First-principles data

Sn4SiSe6 (space group Cc) / DD-r2SCANH with spin-orbit coupling / calculated band gap 1.62 eV
Bi2O2(TeO3) (space group Aem2) / DD-r2SCANH with spin-orbit coupling / calculated band gap 3.71 eV [experiment: band gap 3.21 eV]
SrPd3Tl2 (space group P6/mmm) / r2SCAN / calculated band gap 0.00 eV
K2Cu3Ge4SiO14 (space group P-1) / r2SCAN+U / calculated band gap 2.22 eV
vanadium monoxide (space group Pmmn) / r2SCAN / calculated band gap 1.58 eV
La6Ga11NbO28 (space group C2) / HSE06 / calculated band gap 5.03 eV [experiment: La3Ga5.5Nb0.5O14 (Ca3Ga2Ge4O14 type, trigonal (also called orthorhombic in the paper), P321): band gap 3.95 eV (powder, 300 K, UV-vis absorption)]
AgCu2PS4 (space group Pmn21) / HSE06 / calculated band gap 2.43 eV
ZnAuGaS3 (space group Cm) / G0W0 with spin-orbit coupling / calculated band gap 1.47 eV
PbTi2O6 (space group P-31m) / r2SCAN / calculated band gap 1.48 eV
wolframite-type scandium niobate / G0W0 with spin-orbit coupling / calculated band gap 5.48 eV [experiment: band gap 4.8 eV (monoclinic wolframite-type, powder, UV-vis diffuse reflectance)]
Y3IrO6 (space group R-3) / HSE06 / calculated band gap 3.85 eV
BaTh3As4 (space group R-3m) / r2SCAN+rVV10 / calculated band gap 0.00 eV
Mg2CdSe3 (space group Cc) / an optimally tuned hybrid with spin-orbit coupling / calculated band gap 3.65 eV
CuAu-I ordered InGaAs2 / DD-r2SCANH with spin-orbit coupling / calculated band gap 0.60 eV [experiment: Ga0.5In0.5As (alloy, F-43m): band gap 0.75 eV]
LiV4O10 (space group P1) / r2SCAN+U / calculated band gap 0.83 eV
zircon-type lutetium orthovanadate (space group I41/amd) / HSE06+D3 / calculated band gap 4.61 eV [experiment: band gap 3.8 eV (single crystal)]